## NbRuS4 in P-6m2
DFT-PBE results
calculated bandgap energy: 0.00 eV

## CuPt in P4/mmm, P = 3 GPa
DFT-PBE results
N(E) within ~0.2 eV of EF: 0.876 states/eV per atom
avg. Fermi velocity vF: 4.060 10⁵ m/s

## Ga2PAs in P3m1
DFT (LDA) results
ρ_calc: 4.902 g/cm³
mean NN distance: 2.368 Å
a: 3.874 Å
lattice constant c: 19.18 Å
⟨d⟩ from the Ga site to its 4 NNs: 2.381 Å

## t-selenium
DFT-PBE results
remark: doubtful
cell volume per atom: 29.0 Å^3/atom
measured: volume = 27.26 Å³/atom (diffraction)